At the r2SCAN level, FePt2Hg (P4/mmm) shows an electronic DOS in a window of about ±0.2 eV centered on the Fermi energy of 0.541 states/eV per atom, an average Fermi velocity of 4.723 10⁵ m/s, a degree of spin polarisation around EF of -58.82 % and a maximum local spin moment of 3.466 μB. According to PBE, In substituting for Li in LiPt2Sn (P63/mmc) (1 in 8) has a unit-cell parameter a of 4.497 angstrom, a unit-cell edge length c of 8.368 angstrom, a mean distance between the dopant and its 14 nearest neighbours of 3.133 angstrom and a per-atom volume change ΔV/V0 of 1.412 %. At the PBEsol level, the (11-20) face of CaCdGeP2 (P63mc) (5.9 Å film) shows a VBM depth below vacuum of 4.68 eV. According to PBE+D3(BJ), the neutral S_Se defect in MoSSe (P-6m2) (24-atom cell) has an average nearest-neighbor outward relaxation at the defect site of -0.021 angstrom and a maximum atomic displacement in the host lattice of 0.021 angstrom. Measurements on GaP (F-43m) find a volume of 20.24 Å³/atom (diffraction). According to RPBE, GaP has an atomic volume of 21.8 Å³ per atom. At the MACE-MPA-0 (machine-learned potential) level, BaSrTi2O6 (R3m) (remark: doubtful: the cell and its end members may not have kept one structure) shows a mixing enthalpy with respect to R3m BaTiO3 and R3m SrTiO3 of 7.962 meV atom⁻¹. According to r2SCAN, a sheet of ordered In0.5Ga0.5Se (remark: doubtful) has an electron affinity χ of 4.51 eV. Experimentally, Fe (α, Im-3m) has a vacancy formation energy of 1.6 eV (ferromagnetic). At the r2SCAN level, the neutral V_Fe defect in alpha-Fe (32-atom cell, from the pure elements) (remark: doubtful: it includes the strain energy of another functional's geometry) shows a formation energy E_f of 1.86 eV. In the lab, bulk Si (4-layer polytype, P63/mmc) shows a band gap of 1.2 eV (optical transmission). At the HSE06 level, the (11-20) face of hexagonal diamond Si (P63/mmc) (7.6 Å film, hydrogen-capped) shows a calculated band gap of 2.35 eV. According to PBE+D3(BJ), Bi2Se2S (P2/m) has an average bond length from S to its 3 closest atoms of 2.745 angstrom and an average bond length from Se to its 3 closest atoms of 2.959 angstrom. According to PBE+D3(BJ), a sheet of Sb2Se3 (Pnma) (2 layers) has a mean nearest-neighbour (NN) spacing of 2.676 angstrom, a z_max − z_min of the atomic positions of 11.23 angstrom and an average layer spacing d_avg of 5.964 angstrom. At the PBEsol level, a (11-20) film of TaC (about 8 Å thick, with V for the outermost Ta) (remark: doubtful) shows an electronic DOS in a window of about ±0.2 eV centered on the Fermi energy of 0.403 states/eV per atom. According to LDA, the (100) face of ScVSn2 (Pmn21) (4.2 Å film) has a work function of 4.25 eV. At the LAK level, TaNbN2 (Pmma) shows an electronic DOS in a window of about ±0.4 eV centered on the Fermi energy of 0.143 states/eV per atom. According to LDA, the Ga_Cd defect in zinc blende CdO (1 in 16) has a calculated E_LUMO − E_HOMO of 0.000 eV. At the PBEsol level, a neutral C vacancy (site 1 of 6) in SnSiC2 (P3m1) (36-atom cell, from the pure elements) shows a formation energy E_f of 2.82 eV. At the PBEsol level, HfZr3Sn4S16 (P2/m) shows a formation energy per atom of -0.94 eV per atom. At the PBEsol level, the (110) face of CoNi (P4/mmm) (6.9 Å film) shows a total magnetic moment per atom of 1.22 μB/atom. At the LDA level, the Se_C defect in TiTaCN (R3m) (1 in 7) shows an electronic DOS in a window of about ±0.4 eV centered on the Fermi energy of 0.396 states/eV per atom. In the lab, PbI2 (P63mc) shows an optical gap of 2.58 eV (nanostructure, 3 layers, 3 nm, 4 K, exciton photoluminescence peak wavelength). According to r2SCAN+D3(BJ), a sheet of 4H-PbI2 (P63mc) (1 layer) has a calculated Eg (direct) of 3.310 eV. According to PBE, PtPdGeSi (Pmn21) (remark: doubtful: it includes the strain energy of another functional's geometry) has a formation energy per atom of -0.52 eV per atom. According to r2SCAN, N substituting for C in ScTaC2 (R-3m) (1 in 14) has an electronic DOS in a window of about ±0.4 eV centered on the Fermi energy of 0.133 states/eV per atom. At the LDA level, InTi2N MAX phase shows an electronic DOS in a window of about ±0.4 eV centered on the Fermi energy of 0.549 states/eV per atom. At the PBEsol level, GeSi7 (C2/m) shows a formation energy per atom of 0.01 eV per atom. According to PBEsol, the (110) face of Sn2F3I (Cmcm) (4.1 Å film) has a VBM depth below vacuum of 5.67 eV. Measurements on MoPO5 (P4/n) find a = 6.177, c = 4.293 Å. At the PBEsol level, MoPO5 (P4/n) shows a unit-cell parameter a of 6.221 angstrom and a unit-cell edge length c of 4.192 angstrom. In experiments on HfSiO4 (I41/amd), the formation enthalpy is -2050 kJ/mol (powder, 298 K, drop solution calorimetry). According to LAK, HfSiO4 (I41/amd) (remark: doubtful: it includes the strain energy of another functional's geometry) has a formation energy per atom of -3.54 eV per atom. At the PBEsol level, the (0001) face of Ti3S4 (P63/m) (8.4 Å film) shows an electronic DOS in a window of about ±0.2 eV centered on the Fermi energy of 0.761 states/eV per atom. According to PBE+D3(BJ), a sheet of Ga3TeSe2 (Cm) (2 layers) has an electron affinity χ of 3.96 eV. According to LDA, Hf2Ta3 (C2/m) has a calculated band gap of 0.00 eV. According to r2SCAN, the (11-20) face of TiHfCN (R3m) (4.7 Å film) has an electronic DOS in a window of about ±0.2 eV centered on the Fermi energy of 0.307 states/eV per atom. According to PBEsol, MnCoS2 (P-3m1) has a formation energy per atom of -0.52 eV per atom.